Formula & Space group & System & measured & Functional & Calculated band gap [eV] \\
\hline
ordered InSe$_{0.5}$S$_{0.5}$ & - & sheet, in-plane ε$_{xx}$ = ε$_{yy}$ = -1.2% & - & BLYP & 1.2 \\
Ga$_{2}$AlAs$_{3}$ & P3m1 & +2% uniaxial strain parallel to [11$\bar{2}$0] & - & GW (G0W0@PBE) & 1.0 \\
zinc-blende Si$_{0.5}$Ge$_{0.5}$ & F$\bar{4}$3m & +2% strain along the [111] axis, no transverse cell relaxation & Si0.5Ge0.5 (alloy, amorphous): optical gap = 1.43 eV (film, hydrogenated a-Si,Ge:H, about 50 at.% Ge, magnetron sputtered, Tauc plot) & GW (G0W0@PBE) & 1.0 \\
Mg2SSe & P3m1 & - & - & LAK & 3.9 \\
La$_{3}$GeN$_{3}$O$_{2}$ & Fmm2 & - & - & HSE06@PBE & 3.3 \\
CuPt-ordered InAs$_{0.5}$Sb$_{0.5}$ & - & - & InAs0.5Sb0.5 (alloy, zinc blende, F-43m): band gap = 0.11 eV (film, 5 K, magneto-infrared transmission) & HSE06 & 0.0 \\
Cu$_{2}$NBr & C2 & - & - & PBEsol & 0.0 \\
ordered W$_{0.75}$Mo$_{0.25}$S$_{1.75}$Se$_{0.25}$ & P3m1 & +2% biaxial strain parallel to (0001) & - & LDA & 0.2 \\
gallium monoarsenide & - & strained +4.5% in shear between [110] and [001] & unstrained GaAs (sphalerite, F-43m): band gap = 1.43 eV (at Γ) & GW (G0W0@PBE) & 0.8 \\
hafnium(IV) silicate & P$\bar{6}$m2 & -2% biaxial strain parallel to (10$\bar{1}$0) & unstrained HfSiO4 (amorphous): band gap = 6.0 eV & PBEsol & 4.8 \\
ordered Cd$_{0.5}$Zn$_{0.5}$Se & P3m1 & at the lattice parameters of HgZnSe$_{2}$ & unstrained Cd0.5Zn0.5Se (alloy, F-43m): band gap = 2.1 eV (experimental value quoted from Adachi's 2009 compilation) & LDA & 0.5 \\
ordered Zr$_{0.5}$Ti$_{0.5}$O$_{2}$ & I$\bar{4}$m2 & - & Zr0.5Ti0.5O2 (alloy, Pbcn): band gap = 3.65 eV (diffuse reflectance at room temperature) & r2SCAN & 2.6 \\